First-principles data

Li2BrI (I-42d) was studied in HSEsol, where its calculated min. direct gap equals 5.301 eV.
The (100) surface plane of ZrS₂ (P2₁/m) (film 9.6 angstroms in thickness) was studied in HISS, where its calculated min. direct gap equals 2.418 eV.
The (100) surface plane of LuAgTe₂ (P-42₁m) (film 3.4 angstroms in thickness) was studied in WC, where its calculated min. direct gap equals 0.905 eV.
Within HISS, the (001) surface of Sc2Te3 (Fddd) (12.2 Å film) is found to have a calculated min. direct gap of 1.671 eV.
Within HISS, the (010) surface plane of Ca₂MgPAs (Cmc2₁) (film 7.9 angstroms in thickness) is found to have a calculated min. direct gap of 1.817 eV.
The (11-20) surface plane of SrRu₂O₆ (P-31m) (film 5.2 angstroms in thickness) was studied in r2SCAN meta-GGA, where its calculated min. direct gap equals 0.448 eV. Experimentally, bulk SrRu2O6 (P-31m) has a band gap of 0.4 eV (single crystal, 10 K, Ru L3 RIXS).
The (110) surface plane of ordered Cs₀.₅Rb₀.₅BrF (I4mm) (film 11.8 angstroms in thickness) was studied in HISS, where its calculated min. direct gap equals 4.666 eV.
The (11-20) surface plane of Ca₂AsI (R-3m) (film 6.5 angstroms in thickness) was studied in GW (G0W0@r2SCAN), where its calculated min. direct gap equals 2.350 eV.
Within r2SCAN meta-GGA, the (100) surface plane of CaLa₂ThN₄ (I4/mmm) (film 7.7 angstroms in thickness) is found to have a calculated min. direct gap of 1.496 eV.
Within r2SCAN+rVV10, Y₃Sc₂AlN₆ (C2/m) is found to have a calculated min. direct gap of 1.384 eV.
The (100) surface of BaSrW2O8 (I-4m2) (7.8 Å film) was studied in GGA-PBEsol, where its calculated min. direct gap equals 4.742 eV.
The (100) surface plane of ordered Sn₀.₄Ge₀.₆Se₀.₂Te₀.₈ (Imm2) (film 4.2 angstroms in thickness) was studied in HSE06 hybrid DFT, where its calculated min. direct gap equals 0.804 eV.
CdGa₂HfO₆ (P-3m1) was studied in HISS, where its calculated min. direct gap equals 3.628 eV.
The (11-20) surface plane of SrSbAsO₆ (P312) (film 5.1 angstroms in thickness) was studied in r2SCAN+rVV10, where its calculated min. direct gap equals 3.343 eV.
Within optB88-vdW, the (100) surface plane of YSc₂N₃ (Pmmn) (film 9.7 angstroms in thickness) is found to have a calculated min. direct gap of 0.629 eV.
Within HSE06 hybrid DFT, Fr₅AuBr₄ (I4/mmm) is found to have a calculated min. direct gap of 3.010 eV.